Computed values

cubic antiperovskite BiSr$_3$N was studied in r2SCAN, where its average volume per atom equals 28.5 Å³/atom.
Within r2SCAN, KPt3Cu2 [P6/mmm] is found to have an average volume per atom of 17.3 Å³/atom.
GdRhP [I41md] was studied in r2SCAN, where its average volume per atom equals 18.8 Å³/atom.
Within optB88-vdW, SrCaBr4 [P2/c] is found to have an average volume per atom of 34.6 Å³/atom.
Within HSE06, Ca4Zr3TiO12 [P-1] is found to have an average volume per atom of 12.4 Å³/atom.
RbSn2IF4 [Amm2] was studied in HSE06, where its average volume per atom equals 25.2 Å³/atom.
NiRb$_3$Cl$_5$ [C2/m] was studied in r²SCAN+U, where its average volume per atom equals 30.7 Å³/atom.
Within r2SCAN, WNiHg$_2$O$_6$ [P1] is found to have an average volume per atom of 14.9 Å³/atom.
Within r²SCAN+rVV10, LuPb$_2$TlS$_4$ [Cmmm] is found to have an average volume per atom of 25.5 Å³/atom.
Within r²SCAN+U+rVV10, MnLiCs$_2$Cl$_6$ [P4/mmm] is found to have an average volume per atom of 25.8 Å³/atom.
Within r2SCAN, FeRb$_2$O$_4$ [Pnma] is found to have an average volume per atom of 18.2 Å³/atom.
Within r²SCAN+rVV10, YC$_{12}$I [P3] is found to have an average volume per atom of 12.3 Å³/atom.
Li$_8$Sb$_2$O$_9$ [P$\bar{1}$] was studied in r2SCAN, where its average volume per atom equals 9.6 Å³/atom.
Within HSE06, BiCdWO$_8$As [I$\bar{4}$] is found to have an average volume per atom of 12.5 Å³/atom.
Within PBE, Mn4Mo3O13 [I-42m] is found to have an average volume per atom of 16.6 Å³/atom.
Rh$_2$TiScGe$_2$ [Pnma] was studied in r2SCAN, where its average volume per atom equals 15.9 Å³/atom.
Within r²SCAN+rVV10, PtGeTe [P21] (no spin) is found to have an average volume per atom of 20.9 Å³/atom.
BeLiSb [P6$_3$mc] was studied in r²SCAN+rVV10, where its average volume per atom equals 16.8 Å³/atom. As measured, it has a volume of 16.78 Å³/atom (diffraction).
Tl$_2$GeBr$_6$ [Fm$\bar{3}$m] was studied in rev-vdW-DF2, where its average volume per atom equals 29.8 Å³/atom.
Within HSE06, Cu$_3$CsS$_2$ [P$\bar{3}$m1] is found to have an average volume per atom of 28.9 Å³/atom.
Sr4SiI3Br [C2/m] was studied in r²SCAN+rVV10, where its average volume per atom equals 39.1 Å³/atom.
RbCuNiF6 [F-43m] was studied in r²SCAN+U, where its average volume per atom equals 13.4 Å³/atom.
Rb$_4$OI$_2$ [I4/mmm] was studied in r²SCAN+rVV10, where its average volume per atom equals 38.9 Å³/atom.
Sr7Mn2O11 [I4/mmm] was studied in r²SCAN+U, where its average volume per atom equals 14.2 Å³/atom.
Within r2SCAN, Re6BeB2 [I4/mcm] is found to have an average volume per atom of 11.7 Å³/atom.
CsNO$_2$ [Cmcm] was studied in r²SCAN+rVV10, where its average volume per atom equals 19.6 Å³/atom.
Be$_2$MgH$_6$ [C2] was studied in HSE06, where its average volume per atom equals 9.4 Å³/atom.
HgBF4 [Pmm2] was studied in r2SCAN, where its average volume per atom equals 15.2 Å³/atom.
Within r²SCAN+rVV10, NdP$_3$O$_9$·3H$_2$O [P$\bar{6}$] is found to have an average volume per atom of 10.4 Å³/atom.
Within r2SCAN, BeCN$_2$ [Cmm2] is found to have an average volume per atom of 9.8 Å³/atom.
Within PBE, α-NaMnO2 [C2/m] is found to have an average volume per atom of 11.2 Å³/atom. In the lab, NaMnO2 (C2/m) shows a volume of 10.70 Å³/atom (diffraction).
Ca5SnSb2 [Pnma] (no spin) was studied in r²SCAN+rVV10, where its average volume per atom equals 31.8 Å³/atom.